Simulation summary

Calculations on a single Co adatom on the Pd(111) surface with transition-state theory on RPBE with PBEsol's prefactor (remark: the same calculation in r2SCAN+rVV10 missed its lab check on barriers; the slab's magnetism may be an artefact; only a scale, as the barrier is under 3 kT) yield a hopping rate per path in the easiest direction at 250 °C of 2.2e+11 s⁻¹ and a hopping rate per path in the easiest direction at 400 °C of 4e+11 s⁻¹. Calculations on Ru_Al at the 35.4° Σ27 (1 -4 1)/(-11 -4 5) asymmetric GB in RuAl (CsCl structure) (3.53 antisite defects per nm², lowest-energy structure found) with DFT-PBEsol (remark: not checked against measurements) yield an avg. segregation energy per anti-site atom (ref. substitutional site in bulk RuAl, negative = attractive) of -0.83 eV. As measured, NbO (Pm-3m) has a formation enthalpy of -419.7 kJ/mol, or -2.175 eV/atom (298 K, Kubaschewski thermochemical tables). With rev-vdW-DF2, we obtain for NbO (niobium monoxide) in Pm-3m (remark: not checked against measurements; has imaginary modes) a formation energy of -2.2 eV per atom. Calculations on the aqueous deprotonation with ligand loss [Ce(OH)3(H2O)4]⁺ → [Ce(OH)4(H2O)2] + H2O + H⁺ with ωB97M-V/SMD//B3LYP-D4 with 12 explicit outer waters (remark: this method missed its lab check; the method's mean absolute error on like measurements is 1.6 log units) yield a −log₁₀ K_a (T = 25 °C) of 11.6 and a standard molar Gibbs energy of reaction at 25 °C of 66.1 kJ mol⁻¹. With r2SCAN+rVV10, we obtain for single Co atom on freestanding pristine monolayer InSe (adatom at its adsorption site, supercell with 64 sheet atoms) an E_HOMO − E_vac (atom side) of -5.25 eV and an absolute LUMO level on the vacuum scale, atom side of -4.23 eV. Calculations on a complex of a Sn-on-Hf substitution and an O vacancy in monoclinic hafnia in P2_1/c (charge +1, spin 1/2, on the O site with 3 Hf at a mean 2.08 Å, about C1 symmetry, nucleus: O with 3 Hf at 2.06 to 2.09 Å, 3.54 Å from the atom with the most spin) with DFT-HSE06 (remark: this charge is never the stable one; the sign means little, as η is near 1) yield a ¹⁷O quadrupole coupling constant of 0.85 MHz and a quadrupole asymmetry parameter of 0.96. With r2SCAN+rVV10, we obtain for antipolar orthorhombic (Pbca) Hf0.5Zr0.5O2 with Sc on 6.25% of the cation sites and compensating vacancies on 1.56% of the O sites (clamped to the polar phase's (001) plane at 0% biaxial strain, in its own lowest orientation, one quasi-random Hf15Zr15Sc2O63 cell) (remark: not checked against measurements) a calculated VBM–CBM gap (counting any defect levels) of 4.0 eV. With PBEsol on r2SCAN+rVV10 geometries, we obtain for a free-standing (001) slab of polar orthorhombic (Pca21) Hf0.5Zr0.5O2 with 6 cation layers (polar axis c, Hf and Zr in alternate planes, 1×2 cell, with 2 × (OH⁻ added on the positive face and H⁺ added on the negative face), doped with 1 Si for Hf per 53 Å² cell, dopants in the middle layers) (remark: not checked against measurements; the doped film is only metastable) a Si substitution energy referenced to α-cristobalite (taken up) and monoclinic HfO2 (given off) of 1.233 eV per Si. With r2SCAN+rVV10//rev-vdW-DF2, we obtain for atomic F adlayer on Co/Si-terminated CoSi2(110) (lateral cell area: 1.21 nm²) (remark: not checked against measurements; the surface itself rearranges) an average formation energy per adsorbate at a coverage of 9.9 nm⁻², relative to gas-phase F2 of -4.03 eV and an average formation energy per adsorbate at a coverage of 13.2 nm⁻², relative to gas-phase F2 of -3.95 eV. Calculations on *Cu(C2H5) → *Cu(C2H4) + *H over Cu(111) with r2SCAN+rVV10//rev-vdW-DF2 (remark: the same calculation in rev-vdW-DF2 missed its lab check; the barrier may be too low, as DFT didn't follow the whole path) yield an activation energy from the adsorbed reactant of 0.75 eV. Calculations on the gas-phase silylation NbCl5 + SiH2Cl2 → Nb(SiHCl2)Cl4 + HCl with CCSD(T)//ωB97X-D3(BJ) (remark: not checked against measurements; its basis overbinds saddles with such heavy atoms, so the barrier is probably too low) yield an activation enthalpy at 298 K relative to the separated reactants on the singlet surface of 125.6 kJ mol⁻¹. With transition-state theory on rev-vdW-DF2//r2SCAN+rVV10, we obtain for the reaction HfCpCl3 → C5H4Cl3Hf* + H* (by C-H scission; HfCpCl3 = trichloro(cyclopentadienyl)hafnium) at a full inhibitor layer of butanethiol (bound by BuSH → C4H9* + S* + ½ H2; 2.7 per nm²) on bare W(110) (1.48 nm² cell, gas at 10 Pa) (remark: not checked against measurements; assumes that the H is carried off; the inhibitors move aside, over an unknown barrier; with estimated vibrations) a log10 of the net turnover frequency in s⁻¹ at 150 °C, neglecting competing reactions of -8.8, a log10 of the net turnover frequency in s⁻¹ at 250 °C, neglecting competing reactions of -7.4 and a log10 of the net turnover frequency in s⁻¹ at 350 °C, neglecting competing reactions of -6.5. With ωB97M-V//ωB97X-D3(BJ), we obtain for the gas-phase dissociation WCl5(NEtMe)⁻ → WCl5⁻ + NEtMe (remark: not checked against measurements; far from the other functionals) a D(0 K) of 2.26 eV. With ωB97M-V//ωB97X-D3(BJ), we obtain for the reactant complex of the gas-phase ligand exchange Mo(CH2CHCH2)Cp(CO)2 + Al(CH3)3 → Mo(CH2CHCH2)(CH3)(CO)2 + Al(CH3)2Cp (multiplicity = 1) (remark: not checked against measurements) an enthalpy relative to the separated reactants at 298 K of -49.2 kJ mol⁻¹. Calculations on octafluorocyclobutane adsorbed on amorphous SiO2 with 4.1 Si-CH3 per nm² (coverage 0.69 per nm², intact) with ωB97M-V//r2SCAN+rVV10 (remark: not checked against measurements; one small patch, and a learned potential made the glass) yield an adsorption energy E_ads (negative = exothermic) of -0.40 eV. Calculations on WCl3 surface species on an WSi2(112) slab (tetragonal, Si-terminated) with r2SCAN+rVV10//rev-vdW-DF2 (remark: the same calculation in rev-vdW-DF2 missed its lab check) yield an E_ads (negative if bound) of -5.34 eV and a formation energy w.r.t. W(s) + HCl(g) + H2(g) of -3.62 eV. With DFT-PBEsol, we obtain for orthorhombic Pca2_1 Hf0.5Zr0.5O2 with Gd and Ga on 3.12% and 3.12% of the cation sites and compensating V_O on 1.56% of the O sites (fully relaxed (zero stress), one Hf15Zr15GdGaO63 SQS realization, single ferroelectric domain, Voigt axes 1 ∥ long lattice vector and 3 ∥ P counted from fluorite) (remark: not checked against measurements) a piezoelectric coefficient d33 of -1.8 pm/V, a piezoelectric coefficient d31 of -1.7 pm/V, a piezoelectric coefficient d32 of -2.4 pm/V, a piezoelectric coefficient d15 of -1.8 pm/V, a piezoelectric coefficient d24 of 11.0 pm/V and a film piezoelectric modulus d33,f under substrate clamping, along c of -3.15 pm/V. Calculations on orthorhombic Pca2_1 Hf0.5Zr0.5O2 with La and Si on 6.25% and 3.12% of the cation sites and compensating V_O on 1.56% of the O sites (unstressed, one Zr15Hf14La2SiO63 SQS, +P to −P along the lowest unconstrained path located, 32 f.u. switched) with DFT (LDA) (remark: not checked against measurements) yield an energy barrier to polarisation reversal, ΔE_b of 17.4 meV per formula unit. With r2SCAN+rVV10, we obtain for tetragonal Hf0.5Zr0.5O2 in P42/nmc with Y at 3.12% and Sc at 3.12% of the cation sites and O vacancies at 1.56% of the O sites for charge neutrality (cell and ions relaxed to zero stress, single Hf15Zr15YScO63 SQS cell) an average Born effective charge of Y of 3.98 e, an average Born effective charge of Hf of 5.30 e, an average Born effective charge of Zr of 5.38 e, an average Born effective charge of Sc of 3.89 e and an average Born effective charge of O of -2.67 e. With BEEF-vdW on rescaled rev-vdW-DF2 geometries, we obtain for inward diffusion of O at the Al-terminated γ-TiAl(110) surface (indices of the four-atom cell, 1.5 O atoms/nm², from its most stable site on the surface to that up to 2.15 Å deep) (remark: not checked against measurements) an overall activation energy (no ZPE) of 1.78 eV. With DFT-HSE06, we obtain for a La vacancy in hexagonal lanthana (spin magnetic moments of 1 and 0 μB in charge states -2 and -3, respectively) (remark: one charge is never the lowest (negative U); the host also self-traps holes; such energies were too low in their lab check) a vertical valence-band-to-defect transition energy, initial charge -2 of 2.44 eV. With CCSD(T)//ωB97X-D3(BJ), we obtain for the gas-phase dissociative electron attachment e⁻ + GeMe(OH)3 → GeMe(OH)2 + OH⁻ (remark: not checked against measurements) a thermochemical threshold at 0 K of 2.90 eV. Calculations on the reaction P-O + NH3 → P-NH2 + H-O of one molecule with one P-O bond in PSG with a cation fraction P/(P + Si) of 1/9 (model Si32P4O74) (local environment of one typical 1.55 Å bond: 4 O around the attacked P, 1 P and 1 Si around the departing O, with a 147° bond angle at the latter) with PBE0-D3(BJ) on r2SCAN+rVV10 geometries (remark: the same calculation in r2SCAN+rVV10 missed its lab check on reaction energies; the glass is a bond-switching model) yield an energy of reaction from the separated gas molecule and glass, negative when energetically favored of 0.56 eV. Calculations on wz-AlN:Ga,La with 16.7% Ga and 16.7% La as percentages of all cation sites (fully relaxed, single Al32Ga8La8N48 SQS, single domain) with DFT-PBEsol (remark: the same calculation in r2SCAN+rVV10 missed its lab check) yield a piezoelectric coefficient d33 of 6.6 pm/V, a piezoelectric coefficient d31 of -3.2 pm/V, a piezoelectric coefficient d15 of -7.7 pm/V and a film piezoelectric modulus d33,f under substrate clamping, along c of 4.34 pm/V. Calculations on Ta(NtBu)(NEt2)3 adsorbed on hydroxylated monoclinic ZrO2(-111), with 4.5 bridging OH per nm² (coverage 0.56 per nm², intact) with r2SCAN+rVV10 yield a Q_Bader(adsorbate), net of 0.01 e and a vacuum level shift upon adsorption of -0.63 eV. Calculations on a 3-atom Ni cluster on Ta(110) (lowest form found, unreacted with the surface) with r2SCAN+rVV10 (remark: this method missed its lab check) yield an energy gain per atom on clustering of isolated adatoms (positive if clustering is favorable) of 0.07 eV, an E_(N−1) + E_1 − E_N (adsorbed clusters and isolated adatom) of 0.13 eV, an excess energy per atom relative to the bulk metal of -0.18 eV and a binding energy per atom relative to free atoms (positive = bound) of 5.02 eV. With rev-vdW-DF2, we obtain for the reaction Ni(EtCp)* → Ni(cyclo[C(CHCH3)CHCHCHCH])* + H* on Al/Ni-terminated NiAl(110) (remark: this method missed its lab check) an activation energy from the adsorbed reactant of 1.03 eV. With LAK on r2SCAN geometries, we obtain for a Ga atom (bonded to 5 O at 1.87 to 1.97 Å) in amorphous InGaZnO4 with a low mass density of 5.24 g cm⁻³ (sample 1, generated by quenching, no defect introduced) (remark: such values missed their lab check; a learned potential made the glass) a gallium-71 quadrupolar coupling C_Q of 10.3 MHz. Calculations on a Ga atom (bonded to 4 O at 1.83 to 1.90 Å) in a-InGaO (In:Ga = 2:1) (sample 1, generated by quenching, no defect introduced) with DFT-r2SCAN (remark: such values missed their lab check; a learned potential made the glass) yield a gallium-71 quadrupolar coupling C_Q of -15.8 MHz and a η (EFG) of 0.74. With DD-PBE0 on HSE06 geometries, we obtain for Tl on Si's site in diamond cubic Si in Fd-3m (charge 0, spin 1/2, about C3v symmetry, nucleus: Si with 3 Si at 2.32 to 2.35 Å and 1 Tl at 2.53 Å, 4.14 Å from the atom with the most spin, mean of 3 alike) (remark: probably depends on the cell's size) a Voronoi spin population of the atom of 0.022 electrons. Calculations on atomic Al adsorbed on Al-terminated Al3Ti(110) with r2SCAN+rVV10//rev-vdW-DF2 (remark: the same calculation in rev-vdW-DF2 missed its lab check) yield a formation energy against Al(s) of 0.07 eV. Calculations on the product adduct in the gas-phase ligand-exchange reaction of BCl3 with AlH3 to give BHCl2 and AlH2Cl (multiplicity = 1) with ωB97X-D3(BJ) yield a Cl–Al Mayer BO (additional inter-reactant bond) of 0.78 and a Hirshfeld partial charge summed over the first reactant's atoms of -0.24 e.